Simulation summary

CuAu-ordered Al₀.₅Ga₀.₅N, -2% biaxial strain in the (001) plane; DFT (LDA); theoretical energy gap 3.03 eV
IrPt₃Si₄ in Pm, +2.4% biaxial strain in the (010) plane; DFT (r2SCAN); d_max from Ir to its first coordination shell 2.984 Å; ε_⊥ (normal to the (010) plane) -2.628 %
Hg₂Sb₂Te₅ in P3̄m1, P-3m1 order with 29% unlike pairs; DFT (PBEsol); cell parameter a 4.310 Å; c-axis length 16.39 Å; volumetric mass density 8.079 g/cm3; mean distance to the closest neighbouring atom 3.013 Å
C₃GeSi₃Sn in Pm, +1.5% uniaxial strain along [001]; DFT (r2SCAN); cell parameter a 5.917 Å; cell length b 3.351 Å; c-axis length 11.41 Å; volumetric mass density 4.574 g/cm3; mean distance to the closest neighbouring atom 1.987 Å; minimum first-shell coordination distance d_min of Si 1.864 Å
Fe2Pt3Ni3 in C2/m, +1% biaxial strain in the (001) plane; DFT (PBE); cell parameter a 17.57 Å; cell length b 2.723 Å; c-axis length 4.466 Å; volumetric mass density 13.62 g/cm3; mean distance to the closest neighbouring atom 2.577 Å; minimum first-shell coordination distance d_min of Pt 2.599 Å
AlAs₂In₆P₅ in R3m, +1.5% biaxial strain in the (0001) plane; DFT (PBEsol); cell parameter a 4.214 Å; c-axis length 70.72 Å; volumetric mass density 4.674 g/cm3; mean distance to the closest neighbouring atom 2.536 Å; minimum first-shell coordination distance d_min of In 2.542 Å; d_max from In to its first coordination shell 2.630 Å
N₂TaW in Pmm2, Pmm2 order with 33% unlike pairs; DFT (PBEsol); density of electronic states g(E) within roughly 0.4 eV on either side of the Fermi level 0.376 states/eV per atom
C14 Laves phase CaLi2 in P63/mmc; PET-OMat-S (machine-learned potential); bulk modulus B 13 GPa
ordered Sc₀.₅In₀.₅N in R3̄m, +1% biaxial strain in the (11-20) plane; PET-OMat-S (machine-learned potential) (remark: without LO-TO splitting); highest optical phonon frequency at Γ 540 cm-1
Ba₂Hf₇Se₁₆ in R3̄; DFT (PBEsol); theoretical direct band gap 1.312 eV
PbSe₄W in I4₁/a; PET-OMAD-S (machine-learned potential); stiffness matrix element C44 9.10 GPa; Poisson's ratio (Voigt–Reuss–Hill average) 0.380; polycrystalline longitudinal elastic wave velocity v_l 2.663 km/s; polycrystalline transverse sound velocity 1.172 km/s; θ_D from the mean sound velocity 129.9 K
Cs2InYBr6 in Fm-3m; HSE03; theoretical energy gap 3.27 eV
hexagonal WO3 in P6/mmm, -0.5% uniaxial strain along [11-20]; DFT (PBE); strain-induced change in total energy 0.492 meV per atom; axial stress under uniaxial loading (tensile positive) -1.769 GPa
ReSe₂Te₂W in P3m1; r²SCAN+D3(BJ); formation energy from the elements -0.13 eV/atom
WC-type NV in P6̄m2; revPBE; mean atomic volume 8.7 Å^3/atom [experiment: NV (Fm-3m): volume = 8.79 Å³/atom (diffraction)]
β-InSe in P6₃/mmc, +0.8% biaxial strain in the (0001) plane; MACE-MPA-0+D3(BJ) (machine-learned potential); mean atomic volume 30.7 Å^3/atom
MgCu2-type Pt₂Sr, on the lattice of BaPt2; DFT (PBE); density of electronic states g(E) within roughly 0.2 eV on either side of the Fermi level 0.690 states/eV per atom
AlSe₄Ta in P6̄m2, at 1 GPa; PBE+D3(BJ); dilatation ΔV/V -2.039 %
BiCl₂CuSe in Cmcm; rev-vdW-DF2 (remark: doubtful); hole conductivity effective mass (directional harmonic mean) 1.135 m₀
Cs₂N₂SeZn₃ in P6/mmm; MACE-MPA-0 (machine-learned potential); mean atomic volume 29.9 Å^3/atom
zinc-blende GaSb in F-43m; DFT (PBE); mean atomic volume 30.4 Å^3/atom
NiWMo2 in Cmm2, +0.8% uniaxial strain along [100]; PET-OMAD-S (machine-learned potential); mean atomic volume 14.3 Å^3/atom
ZrMoSi4 in P2; MACE-MPA-0 (machine-learned potential); VRH shear modulus G 108.2 GPa; Hill-averaged Young's modulus 273.4 GPa; Poisson's ratio (Voigt–Reuss–Hill average) 0.264; polycrystalline longitudinal elastic wave velocity v_l 7.806 km/s; polycrystalline transverse sound velocity 4.421 km/s; θ_D from the mean sound velocity 593.8 K
Au₄V in I4/m, +1.2% biaxial strain in the (110) plane; DFT (PBEsol); magnetic moment 0.40 μ_B/atom [experiment: unstrained Au4V (Ni4Mo type, I4/m): saturation moment per atom = 0.184 μB]
Hf2Zr3O10 in R-3m, at 6 GPa; DFT (PBE); mean atomic volume 10.8 Å^3/atom
Ag₂Li in P2/m, +1.5% uniaxial strain along [010], other dimensions held; DFT (LDA); density of electronic states g(E) within roughly 0.2 eV on either side of the Fermi level 0.256 states/eV per atom; strain-induced change in total energy 1.363 meV per atom; axial stress under uniaxial loading (tensile positive) 1.893 GPa
Al₃AsGa₂N₄ in Imm2; DFT (r2SCAN); density of electronic states g(E) within roughly 0.2 eV on either side of the Fermi level 0.097 states/eV per atom
Cu3Au-type MnZn₃, on the lattice of TiZn3; DFT (r2SCAN); density of electronic states g(E) within roughly 0.2 eV on either side of the Fermi level 0.484 states/eV per atom; ⟨v_F⟩ 6.927 10⁵ m/s; spin polarisation near the Fermi level -46.37 %; maximum local spin moment 3.717 μ_B [experiment: unstrained MnZn3 (α): ordered moment = 2.5 μB (for Mn, neutron diffraction)]
AlN₅Sc₂Y₂ in Cm; revPBE; m_e* 0.28 m₀
ordered SrHf₀.₅Zr₀.₅O₃ in Pmm2, at 9 GPa; DFT (r2SCAN) (remark: doubtful); mean atomic volume 13.4 Å^3/atom
ordered W₁.₅Mo₁.₅BP in Amm2, -1% biaxial strain in the (001) plane; DFT (PBEsol); mean atomic volume 12.5 Å^3/atom
Cu₃GaN in Pm3̄m, at 7.5 GPa; DFT (r2SCAN); mean atomic volume 11.6 Å^3/atom